First-principles data

Compound & Space group & Case & experimental value & Method & Remark & Result \\
\hline
BaPbTi$_{2}$O$_{6}$ & Pmm2 & under biaxial strain of +1.6% in the (010) plane, other dimensions fixed & - & PBE & doubtful: it relaxed to a cell whose proportions differ from the given one's by over 8% & calculated lowest direct band-gap energy E$_{dir}$ 2.576 eV \\
GeSi$_{2}$N$_{4}$ & P2$_{1}$/m & +3% equibiaxial strain in (001) & - & PBEsol & - & calculated lowest direct band-gap energy E$_{dir}$ 3.499 eV \\
Ca$_{2}$MgZn$_{3}$O$_{6}$ & R3 & - & - & HSE06@PBE & - & calculated lowest direct band-gap energy E$_{dir}$ 3.337 eV \\
Zn$_{2}$SSe & R3m & - & - & Stillinger-Weber (force field) & - & volume 21.4 Å³/atom \\
BaPb$_{3}$ & R-3m & - & - & PET-MAD-S 1.6 (machine-learned potential) & - & volume 34.3 Å³/atom \\
10H-SiC & P3m1 & - & SiC (phase not stated): formation enthalpy = -15 kcal/mol (298 K) & PET-OMat-S (machine-learned potential) & - & E$_{form}$ -0.26 eV/atom \\
clinoenstatite (MgSiO$_{3}$) & - & shear strain of +3.38% between the [010] and [001] directions & - & PBE & - & energy relative to the unstrained structure 2.840 meV atom⁻¹; shearing stress 2.490 GPa \\
MnZn & Pm-3m & +2% equibiaxial strain in (110) & unstrained MnZn (Pm-3m): volume = 14.47 Å³/atom (diffraction) & r2SCAN & doubtful & volume 14.9 Å³/atom \\